{"formula": "CrMnFeGa", "sg": "F-43m", "case": "neutral Cr vacancy, 32-atom cell, from the pure elements", "xc": "PET-OMat-S (machine-learned potential)", "ΔE_f [eV]": 2.10}
{"formula": "Na4UO5", "sg": "I4/m", "case": "(001) surface, 6.9 Å film", "xc": "r2SCAN+rVV10", "valence band maximum below the vacuum level [eV]": 4.12}
{"formula": "CsTlTe", "sg": "P3m1", "case": "(11-20) surface, 7.5 Å film", "xc": "PBEsol", "surface energy per unit area [J m⁻²]": 0.18}
{"formula": "MgZn7S4Se4", "sg": "P3m1", "case": "neutral S vacancy (site 1 of 4), 48-atom cell", "xc": "DD-r2SCANH", "computed widest band gap in the vicinity of the Fermi level [eV]": 2.794, "computed highest occupied to lowest unoccupied eigenvalue gap [eV]": 2.794}
{"formula": "triclinic O2V", "sg": "P-1, No. 2", "xc": "PBEsol+DMFT", "computed E_gap [eV]": 0.89, "measured": "band gap 0.6 eV (infrared micro-reflectance and micro-ellipsometry)"}
{"formula": "demicheleite-(Cl) (BiClS)", "sg": "Pnma, No. 62", "case": "Ge at the Bi position (Ge(Bi)), 1 in every 8 substituted", "xc": "GW (G₀W₀@r2SCAN)", "computed highest occupied to lowest unoccupied eigenvalue gap [eV]": 1.595}
{"formula": "(11-20)-oriented trigonal AsO6PbV surface", "sg": "P312, No. 149", "case": "thickness t = 7.5 Å", "xc": "r2SCAN", "computed minimum direct band gap [eV]": 2.002}
{"formula": "rhombohedral RhSr2Zn", "sg": "R3m, No. 160", "xc": "MACE-MPA-0 (machine-learned potential)", "incompressibility [GPa]": 23}
{"formula": "monoclinic KS3Tl", "sg": "Cc, No. 9", "case": "Te at the S position (Te(S)) (next to 2 S), 1 in every 18 substituted", "xc": "PBEsol", "a-axis lattice constant [Å]": 7.104, "unit-cell parameter b [Å]": 10.10, "c-axis lattice parameter [Å]": 7.202, "average distance from the dopant site to its 2 nearest neighbors [Å]": 2.454, "volume change per atom [%]": 1.750}
{"formula": "diaboleite (Cl2CuH4O4Pb2)", "case": "Se at the Cl position (Se(Cl)) (1-fold site), 1 in every 4 substituted", "xc": "r2SCAN", "net magnetic moment of the simulation cell (spin only) [μ_B]": 3, "maximum atom-resolved spin moment [μ_B]": 0.794}
{"formula": "trigonal Al2In3N8Sc3", "sg": "P3m1, No. 156", "case": "neutral In vacancy (V(In)), supercell size: 32 atoms", "xc": "r2SCAN", "average outward displacement of the defect's nearest neighbors [Å]": 0.159, "maximum atomic displacement in the host lattice [Å]": 0.205}
{"formula": "cubic CrCs2F6Rb", "sg": "Fm-3m, No. 225", "xc": "r2SCAN", "ΔH_f [eV/atom]": -3.15}
{"formula": "(10-10)-oriented hexagonal Ga3RhSn2Y3 surface", "sg": "P-62m, No. 189", "case": "thickness t = 12.4 Å", "xc": "r2SCAN", "average nearest-neighbour interatomic distance [Å]": 2.754, "film thickness (nucleus to nucleus) [Å]": 10.74, "separation of the closest pair of atoms [Å]": 2.595}
{"formula": "(1 0 0)-oriented tetragonal Co2Ge2Zr surface", "sg": "I4/mmm, No. 139", "case": "thickness t = 5.7 Å", "xc": "r2SCAN+rVV10", "work function Φ [eV]": 4.55}
{"formula": "rhombohedral InPY2", "sg": "R-3m, No. 166", "xc": "PBEsol", "average DOS within approximately ±0.2 eV of the Fermi level [states/eV per atom]": 0.512, "mean magnitude of the group velocity on the Fermi surface [10⁵ m/s]": 4.595, "modulus of rigidity (Hill average) [GPa]": 30.48, "VRH Young's modulus [GPa]": 78.92, "elastic constant C11 [GPa]": 115.6, "elastic constant C12 [GPa]": 34.77}
{"formula": "orthorhombic Ag4Zn3", "sg": "Cmmm, No. 65", "case": "neutral Zn vacancy (V(Zn)), supercell size: 28 atoms", "xc": "r2SCAN", "average DOS within approximately ±0.4 eV of the Fermi level [states/eV per atom]": 0.292}
{"formula": "triclinic As2BIn3Sb2", "sg": "P1, No. 1", "xc": "mBEEF", "computed highest occupied to lowest unoccupied eigenvalue gap [eV]": 0.000}
{"formula": "triclinic GeIrSe", "sg": "P-1, No. 2", "xc": "DSH", "computed widest band gap in the vicinity of the Fermi level [eV]": 1.325, "computed highest occupied to lowest unoccupied eigenvalue gap [eV]": 1.325}
{"formula": "BaSb2AlGaO7", "sg": "R3", "xc": "SevenNet-0 (machine-learned potential)", "modulus of rigidity (Hill average) [GPa]": 17.96, "VRH Young's modulus [GPa]": 48.41, "highest Gamma-point phonon wavenumber of the calculated cell [cm-1]": 887.2, "ΔH_mix relative to BaSb2Al2O7 (R32) and BaSb2Ga2O7 (R32) [meV per atom]": -0.352, "isotropic Poisson ratio (VRH)": 0.348, "longitudinal sound velocity v_l (polycrystalline) [km/s]": 4.146}
{"formula": "(11-20)-oriented trigonal As2CoO6 surface", "sg": "P-31m, No. 162", "case": "thickness t = 9.6 Å", "xc": "HSE06", "remark": "not the ground state", "total magnetic moment per atom [μ_B/atom]": 0.33}
{"formula": "Ba4O3", "sg": "P-43m", "xc": "AM05", "remark": "doubtful: the gap is so narrow that the bands may be inverted", "average electron effective mass [mₑ]": 0.27}
{"formula": "orthorhombic Fr2GeP2", "sg": "Ibam, No. 72", "xc": "HSE06", "ΔH_f [eV/atom]": -0.38}
{"formula": "Sc4ZrRh5", "sg": "P4/mmm", "case": "(110) surface, 9.0 Å film", "xc": "HSE06", "work function Φ [eV]": 4.02}
{"formula": "cubic CoNiZn2", "sg": "Fm-3m, No. 225", "case": "Fe at the Ni position (Fe(Ni)), 1 in every 8 substituted", "xc": "PBEsol", "average DOS within approximately ±0.4 eV of the Fermi level [states/eV per atom]": 0.778, "DOS spin polarization near E_F [%]": -24.58, "net magnetic moment of the simulation cell (spin only) [μ_B]": 3.642, "maximum atom-resolved spin moment [μ_B]": 2.399}
{"formula": "cubic CoCrMnSi", "sg": "F-43m, No. 216", "case": "neutral antisite Mn on the Si sublattice (Mn(Si)), supercell size: 32 atoms", "xc": "r2SCAN", "remark": "doubtful: the cell may not be fully relaxed", "average outward displacement of the defect's nearest neighbors [Å]": 0.000, "maximum atomic displacement in the host lattice [Å]": 0.090}
{"formula": "Ba3ScPb2O9", "sg": "P-3m1", "case": "neutral Pb vacancy, 30-atom cell, from the pure elements", "xc": "r2SCAN", "remark": "doubtful: the cell, or its vacuum, may be too small for this result", "ΔE_f [eV]": 9.82}
{"formula": "tetragonal AuPd2", "sg": "I4/mmm, No. 139", "case": "Zr at the Au position (Zr(Au)), 1 in every 9 substituted", "xc": "PBEsol", "average DOS within approximately ±0.4 eV of the Fermi level [states/eV per atom]": 0.994}
{"formula": "tetragonal PScTi", "sg": "P4/nmm, No. 129", "case": "neutral N in an interstitial position (N(i)), 48-site supercell, all Δμ = 0 relative to the elemental phases", "xc": "HSE06", "remark": "doubtful: it includes the strain energy of another functional's geometry", "ΔE_f [eV]": -1.80}
{"formula": "(1 0 0)-oriented tetragonal AlCrCu surface", "sg": "P4/nmm, No. 129", "case": "thickness t = 8.8 Å", "xc": "r2SCAN", "work function Φ [eV]": 4.02}
{"formula": "In2SiS3", "sg": "P-1", "case": "sheet, 2 layers", "xc": "HISS", "computed E_gap [eV]": 2.65}
{"formula": "(1 1 0)-oriented tetragonal Co3Hf2Zr surface", "sg": "P4/mmm, No. 123", "case": "thickness t = 8.8 Å", "xc": "PBEsol", "average nearest-neighbour interatomic distance [Å]": 2.567, "film thickness (nucleus to nucleus) [Å]": 6.783, "separation of the closest pair of atoms [Å]": 2.495}
{"formula": "monoclinic NbP4", "sg": "C2/c, No. 15", "xc": "r2SCAN", "average DOS within approximately ±0.4 eV of the Fermi level [states/eV per atom]": 0.398}